Calculated properties

Compound & Space group & Case & Theory & Remark & Result & measured \\
\hline
orthorhombic Ca3 F8 Zn1 & Cmmm & -3.6% biaxial strain parallel to (100) & PBE+U & doubtful & directionally averaged hole effective mass (harmonic mean) 5.774 m_0 & - \\
monoclinic tantalum oxytribromide (TaOBr3) & C2/m & - & DFT (r2SCAN) & - & average electron effective mass 1.99 m_0 & - \\
tetragonal Ba2 Mn1 Ni1 O6 & P4/mmm & - & SCAN & - & near-Fermi-level density of states (DOS, window half-width ≈ 0.2 eV) 0.701 states/eV per atom; spin polarisation of the electronic states near the Fermi level -67.54 %; maximum atom-resolved spin moment 2.613 μB & - \\
monoclinic Ag1 Au2 Cu1 Sn4 & P2/m & - & DFT-PBE & - & near-Fermi-level density of states (DOS, window half-width ≈ 0.2 eV) 0.350 states/eV per atom & - \\
cubic Pt2 Sn1 Zn1 & F-43m & P = 8 GPa & DFT-PBEsol & - & lowest optical phonon frequency at Γ (imaginary shown as negative) 109.8 cm-1 & - \\
Sc2InN3 & P-3m1 & - & DFT-PBE & - & G_H 114.4 GPa; Young's modulus (Voigt–Reuss–Hill average) 285.0 GPa; elastic constant C11 374.9 GPa; elastic constant C12 103.9 GPa; elastic constant C13 89.41 GPa & - \\
trigonal Mg1 Pb5 Se3 Te3 & P3m1 & - & DFT-PBEsol & - & directionally averaged hole effective mass (harmonic mean) 0.528 m_0 & - \\
trigonal Co1 Ni1 Ru1 Si6 & P3m1 & -1.5% biaxial strain parallel to (0001) & DFT (r2SCAN) & - & near-Fermi-level density of states (DOS, window half-width ≈ 0.2 eV) 0.362 states/eV per atom & - \\
orthorhombic Co1 Cs1 N1 O4 & Pna21 & - & DFT (r2SCAN) & - & magnetization M 0.00 μ_B/atom & - \\
La2Si2O7 & Fd-3m & -2.4% uniaxial strain along [001] & DFT-PBE & - & density ρ 5.854 g/cc; ⟨d_NN⟩ 1.968 Å; shortest La–neighbor distance in the first coordination shell 2.174 Å; maximum distance from La to its first-shell neighbors 2.174 Å; ⟨ε_⊥⟩ 0.777 % & unstrained La2Si2O7 (type G (pseudo-orthorhombic, P21/n), P21/c): density 4.71 g/cm³ (powder, X-ray density) \\
gallium telluride (GaTe) & - & nanosheet, +1% in-plane uniaxial strain perpendicular to the shortest lattice vector & DFT-PBEsol & - & average electron effective mass 0.27 m_0 & - \\
cubic Ag1 Be1 Pt2 & Fm-3m & - & DFT (r2SCAN) & - & volume 14.2 Å³ per atom & - \\
half-Heusler ScPdSb & - & - & DFT-PBEsol & doubtful: the gap is so narrow that the bands may be inverted & directionally averaged hole effective mass (harmonic mean) 0.305 m_0 & - \\
zircon-type lanthanum vanadate & - & +2% biaxial strain parallel to (100) & DFT-PBE & - & volume 16.0 Å³ per atom & unstrained LaVO4 (P21/c): volume 13.90 Å³/atom (293 K, diffraction) \\
chalcopyrite copper gallium diselenide & - & P = 6 GPa & DFT-PBE & - & lowest optical phonon frequency at Γ (imaginary shown as negative) 51.69 cm-1 & - \\
cubic Co3 Mn5 & Im-3m & - & WC & doubtful & near-Fermi-level density of states (DOS, window half-width ≈ 0.2 eV) 0.773 states/eV per atom; spin polarisation of the electronic states near the Fermi level 59.52 %; maximum atom-resolved spin moment 2.586 μB & - \\
2H-germanium & - & ε_[11-20] = -1%, uniaxial & GFN1-xTB (tight binding) & without LO-TO splitting & maximum zone-center phonon frequency (no LO-TO splitting) 236 cm-1 & unstrained Ge (4-layer polytype, P63/mmc): highest zone-centre phonon 299 cm⁻¹ (powder, Raman) \\
tetragonal Ga1 H4 Rb1 & I-4m2 & [001]–[110] shear strain: +3% & DFT (LDA) & - & calculated energy band gap 3.61 eV & - \\
trigonal Al1 In1 N2 & P3m1 & - & DFT-PBE & - & calculated minimum vertical band gap 0.302 eV & Al0.5In0.5N (alloy, wurtzite, P63mc): optical gap 2.56 eV (film, sputtered on sapphire, degenerate n-type 10^20-10^21 cm-3, Burstein-Moss shifted) \\
tetragonal Cs2 F4 Ni1 & I4/mmm & - & PBE+U & - & volume 19.3 Å³ per atom & - \\
orthorhombic Br2 Cr1 Ga1 S2 & Pmm2 & - & rev-vdW-DF2 & - & maximum atom-resolved spin moment 2.840 μB & - \\
triclinic sodium manganese dioxide (NaMnO2) & P-1 & - & HSE03 & - & maximum atom-resolved spin moment 3.297 μB & ordered moment 2.92 μB (for Mn, neutron powder diffraction) \\
hexagonal thallium bismuth sulfide (TlBiS2) & P63/mmc & using the TlInS2 cell parameters & hybrid DFT (HSE06) & - & calculated energy band gap 0.00 eV & unstrained TlBiS2 (R-3m): band gap 0.4 eV \\
orthorhombic Fe1 Ni2 Pt1 & Pmmm & -1.2% biaxial strain parallel to (001) & AM05 & - & calculated energy band gap 0.00 eV & - \\
ScGe2SbTe5 & P3m1 & +3% biaxial strain in the (0001) plane & rev-vdW-DF2 & - & strain energy 12.86 meV per atom; mean biaxial stress (tension positive) 2.236 GPa & - \\
monoclinic O5 Ta1 V1 & Pm & - & PET-OMat-S (machine-learned potential) & - & volume 13.0 Å³ per atom & O5 Ta1 V1 (Pnma): volume 16.19 Å³/atom (diffraction) \\
monoclinic Al3 Ga1 O6 & Cm & ε_[100] = +1%, uniaxial & WC & - & average electron effective mass 0.34 m_0 & - \\
InAlPSb & P3m1 & - & PBE+D3(BJ) & without LO-TO splitting & maximum zone-center phonon frequency (no LO-TO splitting) 409 cm-1 & - \\
tetragonal Ba3 O9 Sn1 Ti2 & P4/mmm & ε_[001] = -0.8%, uniaxial & DFT-PBE & - & volume 13.6 Å³ per atom & - \\
Mn3FeSi4 & R3 & - & DFT-PBEsol & - & near-Fermi-level density of states (DOS, window half-width ≈ 0.2 eV) 0.762 states/eV per atom; spin polarisation of the electronic states near the Fermi level -39.45 %; maximum atom-resolved spin moment 0.797 μB & - \\
orthorhombic O4 Ti1 V1 & Cmmm & +1% biaxial strain parallel to (001) & DFT-PBE & - & lattice parameter a 6.583 Å; lattice parameter b 6.644 Å; cell length c 2.889 Å; density ρ 4.279 g/cc; ⟨d_NN⟩ 1.936 Å; shortest O–neighbor distance in the first coordination shell 1.927 Å & - \\
tetragonal tantalum pentoxide (Ta2O5) & I4/mmm & P = 3 GPa & DFT-PBE & - & ΔV/V -2.063 % & - \\